DFT results

| Crystal | Symmetry | Case | Method | Remark | Result | observed |
|---|---|---|---|---|---|---|
| lanthanum oxybromide | P4/nmm | - | r²SCAN+U ΔSCF, scaled to measurement | - | energy of Ce³⁺'s lowest 4f-5d absorption 3.52 eV; energy of Ce³⁺'s 5d-4f emission 3.08 eV | - |
| CaFe2O4 | Pnma | - | r²SCAN+U | - | bulk modulus 179 GPa | bulk modulus = 159 GPa (single crystal, single-crystal X-ray diffraction under pressure) |
| Si4O7Te | Cm | - | r²SCAN+rVV10 | - | bulk modulus 24 GPa | - |
| CuZn₂AlS₄ (copper zinc aluminum sulfide) | I4̄2m | - | DFT-HSE06 | - | calculated band gap 3.09 eV | - |
| LuHf2ON3 | Cmcm | - | DFT-r2SCAN | - | magnetic moment 0.00 μB/atom | - |
| Sc₂Zn₂Bi₂Ba₃O₅ | I4/mmm | - | DFT-r2SCAN | - | density 6.82 g/cm³; cohesive energy 4.95 eV/atom | - |
| Fe2TaGa | Fm-3m | - | DFT-HSE06 | - | calculated least direct gap 1.79 eV | - |
| MgBeI₄ (magnesium beryllium iodide) | I222 | (110) face | r²SCAN+rVV10 | - | surface energy 0.09 J/m2 | - |
| chalcopyrite silver gallium telluride | - | - | QSGW | - | least direct gap by QSGW 1.64 eV | band gap = 1.32 eV (chalcopyrite, 298 K, direct) |
| CuBe₃AlO₅ (copper beryllium aluminum oxide) | R3m | (101̄1) face | DFT-r2SCAN | may be polar | surface energy 1.55 J/m2 | - |
| Nb2SiBAs2 | P-4m2 | (001) surface | DFT-r2SCAN | - | surface energy 0.82 J/m2 | - |
| intermetallic BaCu₃Al₂ | Cmcm | - | DFT-r2SCAN | - | bulk modulus 70 GPa | - |
| TiBeCd7Si7As12P4 | P1 | - | B3LYP | - | density 4.50 g/cm³; energy above competing phases 63 meV/atom | - |
| Zn4BeO5 | Cmc21 | - | DFT-HSE06 | - | volume 10.7 Å³/atom | - |
| intermetallic Ni₅Ir₁₀Au₃ | P4/mmm | - | DFT-r2SCAN | - | formation energy 0.04 eV/atom | - |
| MgSn₂O₃ (magnesium tin oxide) | Pnma | - | DFT-r2SCAN | - | density 5.47 g/cm³; energy above competing phases 98 meV/atom; cohesive energy 4.60 eV/atom | - |